Within DFT (LDA), GaAlNAs (space group P3m1) is found to have a cell volume per atom of 15.8 A^3/atom.

CoAg (space group #187) was studied in DFT-PBE, where its cell volume per atom equals 14.7 A^3/atom.

Within PET-MAD-S 1.6 (machine-learned potential), rutile (TiO$_{2}$) (-0.75% [001] uniaxial strain) is found to have a cell volume per atom of 10.4 A^3/atom. Experimentally, unstrained TiO2 (P42/mnm) has a volume of 10.41 Å³/atom (diffraction).

ordered Ge$_{2.5}$Sn$_{0.5}$N$_{4}$ (space group #82) was studied in rev-vdW-DF2, where its cell volume per atom equals 12.3 A^3/atom.

Within DFT-PBEsol, ordered FeSn$_{0.5}$Si$_{0.5}$ (space group #187) is found to have a cell volume per atom of 15.0 A^3/atom.

YLuO$_{3}$ (space group #156) (biaxial ε$_{∥}$ = +3%, (0001) plane) was studied in DFT-PBE, where its cell volume per atom equals 13.8 A^3/atom.

Ta$_{3}$Co$_{2}$Ga$_{6}$ (space group #59) was studied in DFT-PBE, where its cell volume per atom equals 14.9 A^3/atom.

Within DFT-PBEsol, HfZrO4 (space group Cmmm) (-0.8% uniaxial strain along [001]) is found to have a cell volume per atom of 12.5 A^3/atom.